First-principles data

We ran PET-OMat-S (machine-learned potential) on Ir2Rh4Al3Ga3 (Pmmm) (1 + 1 superlattice) and found that its bulk modulus K is 194 GPa.

When Li2Se2AsPS2 (Pm) (1 + 1 superlattice) is calculated with DFT-LDA, the formation energy from the elements is -0.7 eV per atom.

When SrMg2InO (P4/mmm) is calculated with r2SCAN meta-GGA, the formation energy from the elements is -1.1 eV per atom.

When PdPtAuZn (P4/mmm) (1 + 1 superlattice) is calculated with r2SCAN+rVV10, the N(E) within ~0.4 eV of EF is 0.615 states/eV per atom.

When Zn4S2SeTe (I-4) is calculated with Stillinger-Weber (force field), the bulk modulus K is 82 GPa.

When HfZrNi2Cu2Al2 (P-3m1) (2 + 2 superlattice) is calculated with r2SCAN meta-GGA, the cell volume per atom is 15 A^3/atom.

When an isolated sheet of Mn2Ga2Se5 is calculated with BEEF-vdW (remark: not the ground state), the computed energy band gap is 0.0 eV.

We ran HSE12s on YSiGe (P6/mmm) (1 + 1 superlattice) and found that its computed energy band gap is 0.0 eV.

When NaTmSe2 (R-3m) is calculated with HSE06 hybrid DFT, the magnetic moment is 0.5 Bohr magnetons per atom.

We ran PET-OMAD-S+D3(BJ) (machine-learned potential) on CdI2-type SiS2 and found that its formation energy from the elements is -0.8 eV per atom. Experiment gives SiS2 (Ibam) a formation enthalpy of -250 kJ/mol (298 K, thermochemical tables).

When In2NbVO8 (Amm2) (1 + 1 superlattice) is calculated with LAK, the orientationally averaged effective hole mass (harmonic average) is 1.664 mₑ.

When Zr6SnPb (P-6m2) (1 + 1 superlattice) is calculated with DFT (PBEsol), the cell volume per atom is 22 A^3/atom.

We ran DFT-LDA on TlInSb4 (P6/mmm) (1 + 1 superlattice) and found that its N(E) within ~0.4 eV of EF is 0.474 states/eV per atom.

When HfSnTe4 (P3m1) (2 + 2 superlattice) is calculated with SOGGA, the computed energy band gap is 0.0 eV.

When ZrSnS4 (C2/m) is calculated with DFT-LDA, the N(E) within ~0.4 eV of EF is 0.169 states/eV per atom.

When CdPbAs2 (I-42d) is calculated with DFT-LDA (remark: doubtful: it includes the strain energy of another functional's geometry), the formation energy from the elements is 0.1 eV per atom.

When VNiGe (P-6m2) is calculated with LAK (remark: doubtful: it includes the strain energy of another functional's geometry), the formation energy from the elements is -0.2 eV per atom.

We ran DFT (PBEsol) on Co10CuPd (P-6m2) (1 + 1 superlattice) and found that its cell volume per atom is 11 A^3/atom.

When Co3Ni3Cu2 (Pmn2_1) (2 + 2 superlattice) is calculated with MACE-MPA-0 (machine-learned potential), the bulk modulus K is 177 GPa.

When MnRhCoAl (F-43m) is calculated with r2SCAN meta-GGA, the elastic constant C44 is 133.1 GPa, the ω_max(Γ) of the simulation cell is 321.3 cm-1, the highest spin moment of any atom is 3.397 μB, the orbital magnetic moment of the most magnetic element is 0.023 μB, the Poisson's ratio from the Hill-averaged bulk and shear moduli is 0.250 and the polycrystalline longitudinal sound velocity is 6.208 km s⁻¹.

When Ir4CoPtNi2 (P-4m2) (1 + 1 superlattice) is calculated with AM05, the N(E) within ~0.4 eV of EF is 1.272 states/eV per atom.

When Au4In4SnBi (P3m1) (1 + 1 superlattice) is calculated with DFT (PBEsol), the formation energy from the elements is 0.0 eV per atom.

When HfTiWAl2Ga (Cm) (1 + 1 superlattice) is calculated with DFT (PBEsol), the bulk modulus K is 151 GPa.

When Sc2Ni8ZnAu (P-4m2) (1 + 1 superlattice) is calculated with DFT (PBEsol), the computed energy band gap is 0.0 eV.

We ran DFT-LDA on UOTe (P4/nmm) and found that its highest spin moment of any atom is 1.820 μB. When UOTe (P4/nmm) is measured, the ordered moment is 2.7 μB (tetragonal, for U, neutron diffraction).

When Ag2AlGaO4 (P-3m1) (1 + 1 superlattice) is calculated with DFT-LDA, the computed energy band gap is 1.1 eV.

When rock-salt YN is calculated with vdW-DF-cx, the polycrystalline longitudinal sound velocity is 7.705 km s⁻¹, the transverse sound velocity vt of the polycrystalline aggregate is 4.721 km s⁻¹ and the Debye temperature ΘD from the average sound velocity is 637.0 K.

We ran PBEsol+SOC on B2 CoGa and found that its computed energy band gap is 0.0 eV.

We ran SevenNet-0 (machine-learned potential) on NbNi2 (Immm) and found that its G_Hill is 46.69 GPa, its aggregate Young's modulus Y (VRH) is 131.6 GPa, its ω_max(Γ) of the simulation cell is 238.9 cm-1, its Poisson's ratio from the Hill-averaged bulk and shear moduli is 0.409, its polycrystalline longitudinal sound velocity is 5.864 km s⁻¹ and its transverse sound velocity vt of the polycrystalline aggregate is 2.299 km s⁻¹.

When a sheet of InGaSe2 (two layers, turned 180°, Se over a hollow) is calculated with MACE-MPA-0+D3(BJ) (machine-learned potential), the binding energy per unit area between the two layers is 0.303 J/m².

When In4Sb (P-3m1) is calculated with rSCAN (remark: doubtful: differences from other cells or methods may come from unequal k-meshes, smearings or other settings), the N(E) within ~0.4 eV of EF is 0.441 states/eV per atom.

We ran rev-vdW-DF2 on an isolated sheet of FeCl2 (two layers, turned 180°, Cl over Cl) and found that its magnetic moment is 1.3 Bohr magnetons per atom.